Simulation summary

Compound & Symmetry & System & Theory & Remark & Result & measured \\
\hline
In$_{2}$CaSe$_{4}$ & Cccm, No. 66 & - & r2SCAN+rVV10 & - & calculated density 5.07 g cm⁻³; energy relative to competing phases 24 meV/atom; energy of cohesion 3.73 eV/atom & - \\
Ta$_{8}$MnLa$_{7}$O$_{8}$N$_{16}$ & P1, No. 1 & (201) slab & r²SCAN & - & γ$_{surf}$ 1.53 J/m^2 & - \\
GaBi$_{8}$Y$_{7}$Ca$_{8}$Se$_{32}$ & Cm, No. 8 & - & r²SCAN & - & net magnetic moment μ 0.00 μ_B/atom & - \\
Zn$_{2}$Pd$_{5}$As & Pbam, No. 55 & - & r²SCAN & - & rigidity modulus 40 GPa; tensile modulus 111 GPa & - \\
Ir$_{3}$Si$_{2}$ & P$\bar{3}$m1, No. 164 & dilute Ag impurity & r²SCAN & - & dissolution energy of silver 1.60 eV; enthalpy of dissolution per Ag atom at saturation 1.60 eV; ΔV per Ag atom 4.3 Å^3 & - \\
matsubaraite (Ti$_{5}$Sr$_{4}$Si$_{4}$O$_{22}$) & C2/m, No. 12 & neutral vacant O site (Va$_\text{O}$), at the O-rich extreme & r²SCAN & - & ΔE$_{f}$ 4.43 eV & - \\
VTi$_{16}$Fe$_{12}$Ca$_{3}$O$_{48}$ & R3, No. 146 & - & r2SCAN+U & - & heat of formation -2.73 eV/atom & - \\
CoW$_{7}$Ta$_{24}$ & Fmmm, No. 69 & - & r²SCAN & - & maximum atomic magnetic moment μ$_{max}$ 1.45 Bohr magnetons; net magnetization 0.02 T; absolute value of the spin polarization at E$_{F}$ 4 %; energetic preference for ferromagnetism over the lowest-lying alternative ordering 4 meV per magnetic atom & - \\
Al$_{3}$InAs$_{4}$ & P$\bar{4}$3m, No. 215 & - & r²SCAN & - & ε$_{∞}$ (r2SCAN) 8.98 & - \\
neodymium nickel manganese oxide (Nd$_4$NiMn$_3$O$_{12}$) & P-1 & - & r2SCAN+U & 4f levels left out & calculated direct band gap 0.35 eV & - \\
BiSc6S4 & P63/mmc & - & r2SCAN+rVV10 & - & heat of formation -1.68 eV/atom & - \\
enargite-type copper thiophosphate & - & - & r²SCAN & - & mean atomic volume 17.1 A^3/atom & volume 17.52 Å³/atom (diffraction) \\
Ruddlesden-Popper Fe$_{2}$Sr$_{3}$O$_{6}$ & - & - & r²SCAN & - & calculated density 5.18 g cm⁻³; energy relative to competing phases -25 meV/atom; energy of cohesion 5.41 eV/atom & - \\
Ga$_{4}$Co$_{3}$Fe & P4/mmm, No. 123 & - & r²SCAN & - & heat of formation -0.14 eV/atom & - \\
GaMgGeN$_{3}$ & Cc, No. 9 & - & HSE06 & - & calculated electronic band gap 3.78 eV & - \\
HgGeS & Pmmn, No. 59 & - & r2SCAN+rVV10 & - & rigidity modulus 9 GPa; tensile modulus 25 GPa & - \\
aluminum selenide & Cc, No. 9 & - & HSE06 & - & calculated direct band gap 3.04 eV; calculated SOC-corrected band gap 3.00 eV & band gap 3.1 eV (α, monoclinic), band gap 3.1 eV \\
GaZr$_{3}$C$_{2}$ & P6$_{3}$/mmc, No. 194 & dilute Cd impurity & PBEsol & - & Ga-site substitutional solution enthalpy of Cd 0.18 eV; enthalpy of solution of Cd substituting for Ga at the solubility limit 0.30 eV; Cd_Ga defect relaxation volume ΔV$_{rel}$ 3.4 Å^3 & - \\
Y2Cu3 & Cmcm & (010) surface & r²SCAN & - & work function 3.05 eV & - \\
Zn$_{3}$Nb$_{3}$N & Fd$\bar{3}$m, No. 227 & (110) slab, slab: large & RPBE & - & DFT (RPBE) adsorption energy for H* -1.093 eV & - \\
Mg2MoO4 & P4122 & - & r2SCAN+U & - & calculated density 4.39 g cm⁻³; energy relative to competing phases 30 meV/atom & - \\
Al$_{2}$Th$_{2}$C$_{3}$ & Pnnm, No. 58 & (021) slab & r²SCAN & - & γ$_{surf}$ 1.53 J/m^2 & - \\
CrP$_{2}$O$_{7}$ & P2$_{1}$, No. 4 & - & r2SCAN+U & - & heat of formation -2.30 eV/atom & - \\
Li4AlSbO6 & C2 & - & r²SCAN & - & rigidity modulus 78 GPa; tensile modulus 190 GPa & - \\